HSE run on triclinic Li8Sb2O9 (space group P-1, No. 2) finished: calculated electronic band gap = 4.26 eV
an optimally tuned hybrid with spin-orbit coupling run on K4W2O6S2·3H2O (space group C2/c) finished: calculated electronic band gap = 6.85 eV
HSE run on PbClF (space group Fddd) finished: calculated electronic band gap = 4.31 eV; vs experiment: PbClF (P4/nmm): optical gap 4.59 eV (single crystal, transmission edge)
r²SCAN run on hexagonal Ti6ZnGe (space group P-6m2, No. 187) finished: calculated electronic band gap = 0.00 eV